Calculated properties

crystal	space group	case	method	remark	result	lab value
OsNd<sub>6</sub>O<sub>12</sub>	#148	-	DFT (r2SCAN)	4f levels left out	calculated bandgap 0.31 eV	-
Ti3Nb2Ga3	P63/mcm	-	DFT (r2SCAN)	-	total magnetic moment per atom 0.00 Bohr magnetons per atom	-
Ba<sub>3</sub>RhC<sub>3</sub>N<sub>3</sub>	#176	-	hybrid DFT (HSE06)	-	calculated minimum direct band gap 1.58 eV; calculated band-gap energy (incl. SOC) 0.98 eV	-
V7In	I4/mmm	-	DFT (r2SCAN)	-	bulk modulus B 125 GPa	-
AlMo4Se8	F-43m	-	DFT (r2SCAN)	-	density ρ 6.43 g/cm3; E<sub>hull</sub> (compound itself excluded from the hull) 8 meV atom⁻¹; E<sub>coh</sub> 4.31 eV atom⁻¹	-
ordered Mg<sub>0.5</sub>Hg<sub>0.25</sub>Zn<sub>0.25</sub>Te	#121	-	hybrid DFT (HSE06)	-	calculated bandgap 1.85 eV	-
GaMg<sub>2</sub>AgS<sub>4</sub>	#121	(1 0 2) surface	DFT (r2SCAN)	on (102), next to Mg and S	E<sub>FS</sub>(H<sub>2</sub> dissociation, adjacent fragments, r²SCAN) 0.75 eV	-
Au2TlBi2	I4/mmm	-	DFT (r2SCAN)	-	density ρ 12.44 g/cm3; E<sub>hull</sub> (compound itself excluded from the hull) 92 meV atom⁻¹; E<sub>coh</sub> 2.64 eV atom⁻¹; D(E<sub>F</sub>) 0.41 per eV per atom	-
Al<sub>2</sub>NiHf<sub>6</sub>	#189	-	DFT (r2SCAN)	-	formation energy per atom -0.37 eV atom⁻¹	-
La3Nb2N6	I4/mmm	-	r2SCAN, for its lowest face	-	surface formation energy per unit area 1.08 J m-2; WF 2.00 eV	-
InZn<sub>2</sub>Sc<sub>2</sub>	#127	(2 1 0) surface	DFT (r2SCAN)	-	γ<sub>surf</sub> 1.39 J m-2	-
PdOsNb<sub>6</sub>	#139	(1 0 1) surface	DFT (r2SCAN)	-	γ<sub>surf</sub> 2.37 J m-2	-
triclinic V<sub>2</sub>NiO<sub>6</sub>	-	-	DFT (r2SCAN)	-	V/N 10.7 Å³/atom	volume 10.88 Å³/atom (diffraction)
tetragonal UAlGe2	P4/mmm	-	DFT (r2SCAN)	-	average vacancy-set energy 1.22 eV	-
AgTlS	#62	-	hybrid DFT (HSE06)	-	formation energy per atom -0.26 eV atom⁻¹	formation enthalpy -72.91 kJ/mol (298 K, EMF)
LaMg4Al2	P42/mnm	-	DFT (r2SCAN)	-	average vacancy-set energy 1.10 eV	-
Ti<sub>2</sub>ScN<sub>2</sub>	#166	-	r2SCAN+rVV10	-	density ρ 4.71 g/cm3; E<sub>coh</sub> 6.49 eV atom⁻¹; D(E<sub>F</sub>) 0.558 per eV per atom	-
CuNi2O4	Fd-3m	-	DFT (r2SCAN)	-	density ρ 6.09 g/cm3; E<sub>hull</sub> (compound itself excluded from the hull) -15 meV atom⁻¹; E<sub>coh</sub> 4.51 eV atom⁻¹; D(E<sub>F</sub>) 0.62 per eV per atom	-
FeBiBa<sub>2</sub>S<sub>5</sub>	#62	-	r2SCANh	-	calculated minimum direct band gap 2.21 eV; calculated band-gap energy (incl. SOC) 2.10 eV; density ρ 4.75 g/cm3	band gap 1.28 eV (orthorhombic Pnma, powder, UV-vis-NIR absorption)
GaBa<sub>2</sub>N	#63	(0 2 1) surface	DFT (r2SCAN)	-	γ<sub>surf</sub> 0.23 J m-2	-
B6O	R-3m	-	hybrid DFT (HSE06)	-	calculated minimum direct band gap 2.82 eV	-
Pb3SnSe4	Pm-3m	-	r2SCAN+rVV10	-	V/N 28.4 Å³/atom	-
MoNiB2	Pnma	(001) surface	RPBE	on (001), next to B, Mo and Ni	activation barrier E<sub>a</sub> for N<sub>2</sub>(ads) dissociation calculated with the RPBE functional 3.21 eV; RPBE energy barrier for dissociative chemisorption of N<sub>2</sub>(g) 2.70 eV; final-state energy E<sub>FS</sub> for N<sub>2</sub> dissociation (adjacent fragments, RPBE) 2.20 eV; DFT-RPBE transition state energy for dissociative chemisorption of N<sub>2</sub> 2.703 eV	-
Ga<sub>4</sub>Ti<sub>2</sub>Y	#139	-	DFT (PBEsol)	-	density ρ 6.41 g/cm3; E<sub>hull</sub> (compound itself excluded from the hull) 13 meV atom⁻¹; D(E<sub>F</sub>) 0.79 per eV per atom	-
Zr<sub>27</sub>SbTe<sub>26</sub>	#187	non-spin-polarized	DFT (r2SCAN)	-	density ρ 7.48 g/cm3; E<sub>coh</sub> 5.02 eV atom⁻¹; D(E<sub>F</sub>) 0.132 per eV per atom	-
TiHfC	#12	pair: Hf Ti	a learned potential	-	lowest two-atom swap energy from a machine-learned potential (MLIP-relaxed cells, no DFT relaxation) -0.21 eV; machine-learned potential energy difference, lowest competing ordering minus the given structure, in cells relaxed by that potential and not by DFT (smallest cells, or any size if clearly below that structure) -28 meV atom⁻¹	-
Zr2AlSi	Amm2	-	r2SCAN, quasi-harmonic to first order	-	direction-averaged linear expansion coefficient α<sub>L</sub>(300 K) computed with the r2SCAN functional 7.3 ×10⁻⁶ K⁻¹; average linear thermal expansion coefficient from 300 to 1000 K calculated with r2SCAN 8.0 ×10⁻⁶ K⁻¹; r2SCAN Grüneisen parameter γ at room temperature 1.39; constant-volume thermal pressure coefficient at room temperature from the r2SCAN functional 2.75 MPa/K; coefficient of thermal expansion α<sub>a</sub> in the a direction at room temperature calculated with r2SCAN 6.4 ×10⁻⁶ K⁻¹; coefficient of thermal expansion α<sub>b</sub> in the b direction at room temperature calculated with r2SCAN 7.2 ×10⁻⁶ K⁻¹	-
HgP<sub>2</sub>	#96	-	hybrid DFT (HSE06)	-	calculated minimum direct band gap 1.92 eV; calculated band-gap energy (incl. SOC) 1.82 eV; density ρ 6.32 g/cm3	-
ordered Sb<sub>2</sub>Te<sub>1.5</sub>S<sub>1.5</sub>	#8	-	optB86b-vdW	-	density ρ 5.62 g/cm3; E<sub>hull</sub> (compound itself excluded from the hull) 17 meV atom⁻¹	-
HfNbO4	I41md	(100) surface	r2SCAN+rVV10	-	E<sub>vac</sub> − E<sub>VBM</sub> 4.06 eV	-
Ni<sub>23</sub>Zr<sub>6</sub>	#225	-	r2SCAN+rVV10	-	density ρ 8.65 g/cm3; E<sub>hull</sub> (compound itself excluded from the hull) 39 meV atom⁻¹; E<sub>coh</sub> 5.47 eV atom⁻¹; D(E<sub>F</sub>) 0.85 per eV per atom	-
Mn<sub>2</sub>LaGe<sub>2</sub>	#139	-	DFT (r2SCAN)	-	density ρ 6.62 g/cm3; E<sub>hull</sub> (compound itself excluded from the hull) -130 meV atom⁻¹; D(E<sub>F</sub>) 0.42 per eV per atom	-